Computed values

crystal & symmetry & method & remark & volume [Å³/atom] & observed \\
\hline
Pt12VNbTi2 & I4/mmm & r2SCAN meta-GGA & - & 15 & - \\
InCuSrS3 & Cmcm & DFT (PBEsol) & - & 20 & - \\
Ga4Co3Fe & P4/mmm & MACE-MPA-0 (machine-learned potential) & - & 12 & - \\
InS & C2/m & r2SCAN+D3(BJ) & - & 26 & InS (Pnnm): volume = 23.29 Å³/atom (diffraction) \\
HfSiSe4 & I41/a & DFT (PBEsol) & - & 21 & - \\
SiGeC2 & Cm & r2SCAN meta-GGA & - & 11 & - \\
Al4In4N2AsP5 & Imm2 & r2SCAN meta-GGA & - & 20 & - \\
delafossite CuAlO2 & R-3m & r2SCAN+D4 & - & 10 & volume = 10.04 Å³/atom (diffraction) \\
Fe2Ni7 & P-31m & PET-OMat-S (machine-learned potential) & - & 11 & - \\
TiPd4 & I4/m & r2SCAN meta-GGA & - & 15 & - \\
Nb2TaTiN4 & P4mm & r2SCAN+D3(BJ)-ATM & - & 10 & - \\
HfZr2ZnP & Cmc21 & rVV10+SOC & doubtful: it relaxed to a cell whose proportions differ from the given one's by over 8% & 20 & - \\
Pd8Zr & Immm & r2SCAN meta-GGA & - & 15 & - \\
Sb4SeTe5 & P2/m & r2SCAN+D3(BJ) & - & 32 & - \\
Mo4WTa5 & P4/mmm & r2SCAN meta-GGA & - & 17 & - \\
diindium tritelluride (In2Te3) & C2/m & r2SCAN+D3(BJ) & - & 36 & In2Te3 (F-43m): volume = 35.18 Å³/atom (diffraction) \\
Zr2S3Se & C2/m & r2SCAN+rVV10 & - & 24 & - \\
FrRbK2BrCl3 & Pm & r2SCAN meta-GGA & - & 37 & - \\
RuSeTe & P21/c & DFT (PBEsol) & - & 20 & - \\
RuSn3Pb5 & Amm2 & vdW-DF2 & - & 32 & - \\
Cd4S3Se & Cm & HSE06 hybrid DFT & - & 26 & - \\
Ag2Cu & P4/nmm & PET-MAD-S 1.6 (machine-learned potential) & - & 15 & - \\
Ni3Co3Mn & P63/m & SevenNet-0 (machine-learned potential) & - & 11 & - \\
strontium peroxide (SrO2) & Immm & r2SCAN+D3(BJ)-ATM & - & 15 & SrO2 (I4/mmm): volume = 13.76 Å³/atom (diffraction) \\